niobium vanadium oxide NbVO$_5$ (space group Ama2, orthorhombic), biaxially strained by +2.4% in the (001) plane
functional: DFT-r2SCAN
lattice constant a: 9.699 Å
lattice constant b: 7.912 Å
lattice constant c: 7.417 Å
density: 2.612 g/cm³
mean distance to the nearest neighbour: 1.703 Å
shortest distance from V to its first shell of neighbours: 1.702 Å

Ni2B (space group I4/mcm)
functional: DFT-r2SCAN
lattice constant a: 4.927 Å
lattice constant c: 4.214 Å
density: 8.323 g/cm³
mean distance to the nearest neighbour: 2.111 Å
shortest distance from Ni to its first shell of neighbours: 2.113 Å
longest distance from Ni to its first shell of neighbours: 2.685 Å
experiment: a = 4.989, c = 4.246 Å (CuAl2 type, X-ray powder diffraction), density 7.9 g/cm³ (298 K)

Al$_5$As$_3$Se$_3$ (space group Pmm2, orthorhombic)
functional: DFT-HSE06
lattice constant a: 3.953 Å
lattice constant b: 11.85 Å
lattice constant c: 5.675 Å
density: 3.726 g/cm³
mean distance to the nearest neighbour: 2.403 Å
mean distance from As to its 4 nearest neighbours: 2.454 Å

hafnium copper silicide HfCuSi$_2$ (space group P4/nmm, tetragonal)
functional: DFT-r2SCAN
lattice constant a: 3.663 Å
lattice constant c: 8.976 Å
density: 8.224 g/cm³
mean distance to the nearest neighbour: 2.523 Å
shortest distance from Hf to its first shell of neighbours: 2.727 Å
longest distance from Hf to its first shell of neighbours: 3.008 Å
experiment: a = 3.732, c = 8.99 Å (AsCuSiZr type, X-ray diffraction)

calcium platinum oxide CaPtO$_3$ (space group Cmcm, orthorhombic)
functional: DFT-HSE06
lattice constant a: 3.120 Å
lattice constant b: 9.941 Å
lattice constant c: 7.316 Å
density: 8.289 g/cm³
mean distance to the nearest neighbour: 2.069 Å
mean distance from Ca to its 8 nearest neighbours: 2.436 Å
experiment: a = 3.126, b = 9.92, c = 7.351 Å (on the paper's own axes)

Sc$_3$Cu$_2$Zn intermetallic (space group P4/mmm, tetragonal), uniaxial strain ∥ [110]: -1%
functional: DFT-r2SCAN
lattice constant a: 3.236 Å
lattice constant c: 9.957 Å
density: 5.213 g/cm³
mean distance to the nearest neighbour: 2.797 Å
shortest distance from Cu to its first shell of neighbours: 2.777 Å
longest distance from Cu to its first shell of neighbours: 2.831 Å

Cu3Si (space group P63/mmc)
functional: DFT-r2SCAN
lattice constant a: 5.139 Å
lattice constant c: 4.077 Å
density: 7.792 g/cm³
mean distance to the nearest neighbour: 2.514 Å

hafnium zirconium oxide HfZrO$_4$ (space group Cmmm, orthorhombic), pressurized to 12 GPa
functional: DFT-r2SCAN
lattice constant a: 6.711 Å
lattice constant b: 6.723 Å
lattice constant c: 3.201 Å
density: 7.673 g/cm³
mean distance to the nearest neighbour: 2.048 Å
shortest distance from Hf to its first shell of neighbours: 2.035 Å

CdHgS2 (space group P3m1)
functional: DFT-HSE06
lattice constant a: 4.181 Å
lattice constant c: 20.40 Å
density: 6.082 g/cm³
mean distance to the nearest neighbour: 2.555 Å

lithium tantalum bismuth oxide Li$_2$TaBiO$_6$ (space group R3, rhombohedral), biaxially strained by +1% in the (0001) plane
functional: DFT-r2SCAN
lattice constant a: 5.264 Å
lattice constant c: 13.92 Å
density: 7.455 g/cm³
mean distance to the nearest neighbour: 1.984 Å
shortest distance from Ta to its first shell of neighbours: 1.944 Å
longest distance from Ta to its first shell of neighbours: 2.037 Å

cesium palladium bromide Cs$_2$PdBr$_4$ (space group I4/mmm, tetragonal)
functional: DFT-HSE06
lattice constant a: 7.971 Å
lattice constant c: 9.773 Å
density: 3.700 g/cm³
mean distance to the nearest neighbour: 2.822 Å
mean distance from Cs to its 8 nearest neighbours: 3.748 Å

Zn$_8$S$_7$Se (space group P3m1, trigonal)
functional: DFT-r2SCAN
lattice constant a: 3.832 Å
lattice constant c: 25.10 Å
density: 4.298 g/cm³
mean distance to the nearest neighbour: 2.340 Å

InAl4N5 (space group R-3m), +0.8% biaxial strain in the (0001) plane
functional: DFT-r2SCAN
lattice constant a: 2.965 Å
lattice constant c: 36.34 Å
density: 5.271 g/cm³
mean distance to the nearest neighbour: 2.074 Å
shortest distance from In to its first shell of neighbours: 2.258 Å
longest distance from In to its first shell of neighbours: 2.258 Å

ThCr2Si2-type GdIr$_2$Si$_2$, biaxially strained by +1% in the (001) plane
functional: DFT-PBEsol
lattice constant a: 4.085 Å
lattice constant c: 9.896 Å
density: 12.03 g/cm³
mean distance to the nearest neighbour: 2.547 Å
shortest distance from Si to its first shell of neighbours: 2.401 Å
longest distance from Si to its first shell of neighbours: 2.424 Å
experiment: unstrained GdIr2Si2 (I4/mmm): a = 4.06, c = 9.93 Å (X-ray diffraction)

barium niobium oxide BaNb$_2$O$_6$ (space group Pbam, orthorhombic)
functional: DFT-HSE06
lattice constant a: 6.103 Å
lattice constant b: 10.51 Å
lattice constant c: 3.877 Å
density: 5.597 g/cm³
mean distance to the nearest neighbour: 1.980 Å
experiment: BaNb2O6 (orthorhombic): density 5.44 g/cm³ (298 K)

zirconium zinc silicide ZrZnSi (space group P-6m2, hexagonal)
functional: DFT-r2SCAN
lattice constant a: 3.974 Å
lattice constant c: 3.637 Å
density: 6.165 g/cm³
mean distance to the nearest neighbour: 2.506 Å

lanthanum nickel arsenide LaNi$_2$As$_2$ (space group Fmmm, orthorhombic)
functional: DFT-r2SCAN
lattice constant a: 5.827 Å
lattice constant b: 5.830 Å
lattice constant c: 10.18 Å
density: 7.798 g/cm³
mean distance to the nearest neighbour: 2.533 Å
mean distance from Ni to its 4 nearest neighbours: 2.358 Å

MgHg4STe4 (space group Imm2), -1% uniaxial strain along [001]
functional: DFT-r2SCAN
lattice constant a: 4.568 Å
lattice constant b: 4.593 Å
lattice constant c: 31.21 Å
density: 6.945 g/cm³
mean distance to the nearest neighbour: 2.740 Å
shortest distance from Hg to its first shell of neighbours: 2.654 Å

ScBrI2 (space group C2/m)
functional: HSE06+D3
lattice constant a: 13.45 Å
lattice constant b: 5.743 Å
lattice constant c: 7.988 Å
density: 4.308 g/cm³
mean distance to the nearest neighbour: 2.765 Å
β of the conventional cell: 108.8 °

In$_3$AlSb$_3$As (space group Cm, monoclinic)
functional: DFT-HSE06
lattice constant a: 8.951 Å
lattice constant b: 8.973 Å
lattice constant c: 7.731 Å
density: 5.307 g/cm³
mean distance to the nearest neighbour: 2.629 Å
β of the conventional cell: 125.1 °

BeZnSTe (space group R3m, rhombohedral), uniaxial strain ∥ [0001]: +0.8%
functional: DFT-r2SCAN
lattice constant a: 3.897 Å
lattice constant c: 19.56 Å
density: 4.532 g/cm³
mean distance to the nearest neighbour: 2.350 Å
shortest distance from Te to its first shell of neighbours: 2.444 Å
longest distance from Te to its first shell of neighbours: 2.540 Å

chalcopyrite-type ZnSiP$_2$
functional: DFT-r2SCAN
lattice constant a: 5.377 Å
lattice constant c: 10.47 Å
density: 3.411 g/cm³
mean distance to the nearest neighbour: 2.283 Å
experiment: a = 5.399, c = 10.435 Å (chalcopyrite, single crystal, 298 K, mean of two crystals), density 3.39 g/cm³ (X-ray)

hexagonal La$_2$O$_3$
functional: DFT-r2SCAN
lattice constant a: 3.931 Å
lattice constant c: 6.120 Å
density: 6.606 g/cm³
mean distance to the nearest neighbour: 2.435 Å
shortest distance from La to its first shell of neighbours: 2.363 Å
longest distance from La to its first shell of neighbours: 2.724 Å
experiment: a = 3.94, c = 6.13 Å (hexagonal), density 6.58 g/cm³

CuSn4 (space group Ccce), +2% uniaxial strain along [010]
functional: DFT-PBEsol
lattice constant a: 6.272 Å
lattice constant b: 12.05 Å
lattice constant c: 6.256 Å
density: 7.561 g/cm³
mean distance to the nearest neighbour: 2.764 Å
shortest distance from Cu to its first shell of neighbours: 2.764 Å

Eu$_2$O$_2$Se (space group P-3m1, trigonal), uniaxial strain ∥ [11-20]: -2%
functional: DFT-PBEsol
lattice constant a: 3.874 Å
lattice constant c: 6.970 Å
density: 7.721 g/cm³
mean distance to the nearest neighbour: 2.429 Å
shortest distance from Eu to its first shell of neighbours: 2.285 Å
longest distance from Eu to its first shell of neighbours: 2.332 Å
experiment: unstrained Eu2O2Se (P-3m1): a = 3.902 Å (single crystal, 100 K, single-crystal X-ray diffraction)

indium bismuth sulfide InBiS (space group C2/m, monoclinic)
functional: r²SCAN+D3(BJ)
lattice constant a: 12.46 Å
lattice constant b: 4.084 Å
lattice constant c: 7.850 Å
density: 6.541 g/cm³
mean distance to the nearest neighbour: 2.663 Å
mean distance from Bi to its 3 nearest neighbours: 2.965 Å

Rb$_2$NaZrOF$_5$ (space group I4mm, tetragonal)
functional: DFT-r2SCAN
lattice constant a: 6.133 Å
lattice constant c: 8.763 Å
density: 3.991 g/cm³
mean distance to the nearest neighbour: 2.251 Å

L10 CoPt (space group P4/mmm)
functional: DFT-r2SCAN
lattice constant a: 2.674 Å
lattice constant c: 3.730 Å
density: 15.81 g/cm³
mean distance to the nearest neighbour: 2.656 Å
experiment: a = 2.691, c = 3.684 Å (diffraction); CoPt (phase not stated): density 15.7 g/cm³ (X-ray density)

IrGeSe$_4$ (space group P-1, triclinic)
functional: r²SCAN+D3(BJ)
lattice constant a: 3.636 Å
lattice constant b: 6.002 Å
lattice constant c: 6.383 Å
density: 7.426 g/cm³
mean distance to the nearest neighbour: 2.478 Å
mean distance from Ge to its 6 nearest neighbours: 2.565 Å

AlB2N2P (space group I-4m2), -1.5% uniaxial strain along [110]
functional: DFT-r2SCAN
lattice constant a: 2.964 Å
lattice constant c: 12.68 Å
density: 3.208 g/cm³
mean distance to the nearest neighbour: 1.768 Å
shortest distance from B to its first shell of neighbours: 1.713 Å
longest distance from B to its first shell of neighbours: 1.902 Å

iron nickel telluride FeNi$_2$Te$_4$ (space group C2/m, monoclinic), pressurized to 10 GPa
functional: DFT-r2SCAN
lattice constant a: 12.03 Å
lattice constant b: 3.808 Å
lattice constant c: 6.470 Å
density: 8.914 g/cm³
mean distance to the nearest neighbour: 2.503 Å
shortest distance from Te to its first shell of neighbours: 2.494 Å

Na2CdPb (space group F-43m)
functional: DFT-PBEsol
lattice constant a: 7.351 Å
density: 6.113 g/cm³
mean distance to the nearest neighbour: 3.183 Å
experiment: a = 7.39 Å (diffraction)